Calculated properties

At the PBEsol level, Heusler AlNi2Nb shows a D_calc of 7.577 g/cc, an average nearest-neighbor distance of 2.566 angstrom, a unit-cell parameter a of 5.925 angstrom and a mean distance between the nickel site and the 8 closest atoms of 2.566 angstrom. As measured, it has a = 5.97 Å. According to PBEsol, CrB-type vanadium monoboride has a D_calc of 5.792 g/cc, an average nearest-neighbor distance of 1.998 angstrom, a unit-cell parameter a of 3.015 angstrom, a unit-cell edge length b of 7.970 angstrom, a lattice parameter c of 2.947 angstrom and a mean distance between the vanadium site and the 7 closest atoms of 2.239 angstrom. In the lab, it shows a density of 5.6 g/cm³ (orthorhombic, theoretical density) and a = 3.06, b = 8.048, c = 2.972 Å (on the paper's own axes).